First-principles data

[r²SCAN] aluminum vanadate (AlVO₄) (#13), under an applied pressure of 3 GPa: calculated smallest direct gap = 1.851 eV
[r²SCAN] ZrNbAl6 (Cmmm): density of states within about 0.2 eV of the Fermi level = 0.252 states/eV per atom
[GGA-PBEsol] C₅Si₃W₂ (#156): lowest optical phonon at the zone centre (negative if imaginary) = 52.18 cm⁻¹
[HISS] AuInNi (#74): calculated band gap = 0.00 eV
[GGA-PBEsol] CsRbK2ZnSb2 (R3m), on the lattice of CsRbK2ZnAs2 (remark: without LO-TO splitting): top optical phonon = 322 cm-1
[r²SCAN] wolframite-type scandium tantalate (#13), -3% strain applied along the [010] axis: calculated smallest direct gap = 4.611 eV
[HSE] YCu2Sn (Fm-3m) (remark: without LO-TO splitting): top optical phonon = 186 cm-1
[GGA-PBEsol] NiPt₂Ti (#139): energy of formation = -0.78 eV/atom
[BEEF-vdW] Cr₃S₂ (#139): density of states within about 0.2 eV of the Fermi level = 1.260 states/eV per atom
[r2SCAN+D3(BJ)-ATM] Cd₂Cl₈PdRb₂ (#12): mean electronic relative permittivity = 3.294, long-wavelength refractive index (mean over directions) = 1.815
[HSE] LiMg (#187) (remark: doubtful): mean Fermi velocity = 9.511 10⁵ m/s
[GGA-PBEsol] MoZn₇ (#225): density of states within about 0.2 eV of the Fermi level = 0.299 states/eV per atom
[r²SCAN] NaLiTe (P42/mmc): mean electron mass = 0.31 m_e
[vdW-DF3-opt1] WPtCd (P4/nmm): energy of formation = -0.16 eV/atom
[r²SCAN] WMoIrCo (Pmmm), +2.4% biaxial strain in the (001) plane, other dimensions held: density of states within about 0.2 eV of the Fermi level = 0.521 states/eV per atom, mean Fermi velocity = 6.009 10⁵ m/s, energy relative to the unstrained cell = 33.97 meV/atom, mean in-plane stress, positive in tension = 15.47 GPa
[MACE-MPA-0 (machine-learned potential)] NiAs-type barium oxide, -3% biaxial (11-20) strain at constant perpendicular cell length (remark: without LO-TO splitting): top optical phonon = 389 cm-1; vs lab value: unstrained BaO (Fm-3m): highest zone-centre phonon 146 cm⁻¹ (infrared TO mode)
[MACE-MPA-0 (machine-learned potential)] Ba3ZnO (Pm-3m) (remark: without LO-TO splitting): top optical phonon = 126 cm-1
[r²SCAN] LiAgMgSiSe3Te (P1): mean electron mass = 0.24 m_e
[PET-OMat-S+D3(BJ) (machine-learned potential)] Br₃Te (#8), under an applied pressure of 1 GPa (remark: without LO-TO splitting): top optical phonon = 224 cm-1
[PBEsol+DMFT] AuNbTiZr (#35): largest lasting moment of a d shell in the paramagnet = 0.173 μB, largest instantaneous moment of a d shell = 1.761 μB, mass enhancement of the quasiparticles = 1.119
[PBEsol+D3] Al₂BaGe₂O₈ (#147) (remark: doubtful): hole mass (harmonic mean over directions) = 6.155 m_e
[HSE] ordered AgIn₀.₅Ga₀.₅Se₀.₅Te₁.₅ (#1), under an applied pressure of 6 GPa (remark: doubtful: this method may have relaxed the cell to another structure than the given one): volume = 27.6 Å³/atom
[HSE] ordered Ga₀.₂In₀.₈As (#44): calculated band gap = 0.42 eV; vs lab value: Ga0.2In0.8As (alloy, F-43m): band gap 0.51 eV (film, 300 K, direct; epitaxial single crystal on (100) GaAs, n = 1e17-1e18 cm-3, electroreflectance)
[r2SCAN+rVV10] Ga2Se2Te (R-3m), -0.5% biaxial strain in the (0001) plane: strain normal to the (0001) plane = 0.379 %
[GFN1-xTB (tight binding)] AlAs₂Ga₂P (#119): volume = 22.7 Å³/atom
[N12] Al₂AsGaN₂ (#4) (remark: doubtful): hole mass (harmonic mean over directions) = 0.914 m_e
[MGGAC] rock-salt beryllium telluride: density of states within about 0.2 eV of the Fermi level = 0.185 states/eV per atom, mean Fermi velocity = 5.729 10⁵ m/s
[r2SCAN+rVV10] zirconium diselenide (ZrSe₂) (#166): volume = 26.3 Å³/atom
[LDA] InPSn (#216) (remark: doubtful; without LO-TO splitting): top optical phonon = 104 cm-1
[GGA-PBEsol] MgCd3Zn3S7 (R3m): long-wavelength refractive index (mean over directions) = 2.432
[PET-OMat-S (machine-learned potential)] ordered HgS₀.₂₅Se₀.₅Te₀.₂₅ (#160): volume = 31.3 Å³/atom
[GGA-PBEsol] Sc3Pt2 (P-3m1): phonon-limited resistivity at 300 K = 17.0 μΩ cm